Q: What does PBEsol give for Mg3Sb2 (P-3m1)?
A: The theoretical Eg^dir is 1.09 eV.

Q: What does HISS give for DyNiSb (F-43m) (on the r2SCAN structure) (remark: 4f levels left out)?
A: The theoretical Eg^dir is 1.64 eV.

Task: estimate the HSE06 result for TlBiS2 (R-3m).
Answer: theoretical Eg^dir 0.99 eV
Experiment gives it a band gap of 0.4 eV.

Q: What does PBE0 give for Gd3Ga5O12 garnet (on the r2SCAN structure)?
A: The theoretical Eg^dir is 5.89 eV.
In the lab, Gd3Ga5O12 (Ia-3d) shows a band gap of 5.7 eV (garnet, 298 K).

Q: What does r²SCAN0 give for scheelite-type BaMoO4 (I41/a) (on the r2SCAN structure)?
A: The theoretical Eg^dir is 6.65 eV.
When it is measured, the optical gap is 4.3 eV (scheelite, powder, solid-state synthesis at 900 C, crystallite size 154 nm, UV-Vis absorption).

Task: estimate the r²SCAN0 result for Ba2GdInSe5 (Cmc21) (on the r2SCAN+rVV10 structure).
Answer: theoretical Eg^dir 2.94 eV
Experimentally, Ba2GdInSe5 (Cmc21) has a band gap of 2.24 eV (diffuse reflectance).

Q: What does r2SCAN give for Se5Th2 (Pbcn)?
A: The theoretical Eg^dir is 1.04 eV.

Task: estimate the r²SCAN+D4 result for BiCu3S3 (P212121).
Answer: theoretical Eg^dir 1.14 eV
Measurements on BiCu3S3 (P212121) find a smallest direct gap of 1.18 eV (film, 80 K, optical absorption onset).

Q: What does HSE06 give for jadarite B3HLiNaO8Si?
A: The theoretical Eg^dir is 7.12 eV.

Q: What does optB88-vdW give for trippkeite (copper(II) metaarsenite)?
A: The theoretical Eg^dir is 1.15 eV.

Q: What does B3LYP give for Ba3Er2P4S16 (Pbcn) (remark: 4f levels left out)?
A: The theoretical Eg^dir is 3.89 eV.

Task: estimate the LAK result for orthorhombic ruthenium sesquisilicide.
Answer: theoretical Eg^dir 0.75 eV
As measured, Ru2Si3 (Pbcn) has a band gap of 0.7 eV (low-temperature, thermal gap, approximate).

Task: estimate the r²SCAN0 result for Li2CdGeS4 (Pmn21) (on the r2SCAN structure).
Answer: theoretical Eg^dir 4.41 eV
In the lab, it shows a band gap of 3.15 eV.

Q: What does mBJ give for MnO4Pb2 (P-421c) (on the r2SCAN+U structure)?
A: The theoretical Eg^dir is 2.44 eV.

Task: estimate the B3LYP result for thallium lead iodide (Cmcm) (on the r2SCAN+rVV10 structure).
Answer: theoretical Eg^dir 3.21 eV
Experiment gives TlPbI3 (Cmcm) a band gap of 2.23 eV (powder, 295 K, diffuse reflectance).

Q: What does GLLB-SC give for AlO8Te2V (P21/c) (on the r2SCAN+rVV10 structure)?
A: The theoretical Eg^dir is 3.91 eV.
Experiment gives it a band gap of 2.9 eV (UV-vis diffuse reflectance).

Task: estimate the LDA result for monoclinic KClO3 (P21/m).
Answer: theoretical Eg^dir 5.26 eV
In the lab, KClO3 (P21/m) shows a band gap of 8.0 eV (reflection and photoemission yield spectra).

Task: estimate the B3LYP result for alpha-magnesium hydride (on the r2SCAN structure).
Answer: theoretical Eg^dir 6.44 eV

Q: What does HSE06 give for ytterbium(II) chloride (Pbca)?
A: The theoretical Eg^dir is 3.40 eV.

Task: estimate the revPBE+D3 result for spinel tin(IV) nitride.
Answer: theoretical Eg^dir 0.50 eV
Measurements on it find a band gap of 1.6 eV (powder, soft X-ray absorption and emission spectroscopy).

Q: What does G₀W₀@r²SCAN give for B11Li6O22Rb5 (C2) (on the r2SCAN structure)?
A: The theoretical Eg^dir is 7.93 eV.

Task: estimate the G₀W₀@PBE result for Tm2ZnS4 (Pnma) (on the r2SCAN structure) (remark: 4f levels left out).
Answer: theoretical Eg^dir 3.80 eV
As measured, Tm2ZnS4 (Pnma) has a band gap of 3.6 eV (olivine type).

Q: What does LC-ωPBE give for Se4Sn2Sr (Fdd2) (on the r2SCAN+rVV10 structure) (remark: it relaxed far from the starting structure)?
A: The theoretical Eg^dir is 6.13 eV.

Q: What does HSE06 give for Pr2Te4O11 (C2/c) (on the r2SCAN structure) (remark: 4f levels left out)?
A: The theoretical Eg^dir is 4.84 eV.